Computed values

compound & symmetry & case & expt. & theory & remark & result \\
\hline
ordered W0.5Mo0.5Se0.25Te1.75 & P3m1, no. 156 & - & - & HSEsol & - & calculated band gap 0.8 eV \\
Ir7Sn & Fm-3m, no. 225 & - & - & HSE06 & doubtful: it includes the strain energy of another functional's geometry & energy of formation -0.1 eV/atom \\
C3H3IO2 & Cmce & at 1 GPa & C3H3IO2 (Cmce): a = 6.484, b = 5.637, c = 27.519 Å (213 K, diffraction, on the paper's own axes) & r²SCAN+D3(BJ) & - & lattice constant a 5.989 Å; lattice constant b 5.475 Å; lattice constant c 27.16 Å; density 2.952 g/cm³; mean distance to the nearest neighbour 1.211 Å; shortest distance from H to its first shell of neighbours 1.012 Å \\
SrBi3Fe3TiO12 & R3, no. 146 & - & - & PBEsol & - & density of states within about 0.4 eV of the Fermi level 0.330 states/eV per atom; spin polarisation near the Fermi level -91.47 %; largest spin moment on one atom 3.607 μB \\
Hf3In & P63/mmc & - & - & MS1 & - & energy of formation -0.2 eV/atom \\
SrCuSCl & P4/nmm, no. 129 & - & - & HSE06 & - & volume 21 Å³/atom \\
B2 YbZn & Pm-3m & - & - & rVV10 & - & calculated band gap 0.0 eV \\
ordered Sc0.6Al0.2Ga0.2N & Imm2, no. 44 & - & - & HSE06 & - & density 4.793 g/cm³; mean distance to the nearest neighbour 2.139 Å; lattice constant a 3.078 Å; lattice constant b 4.420 Å; lattice constant c 15.36 Å; mean distance from the Al site to its 6 nearest neighbours 2.142 Å \\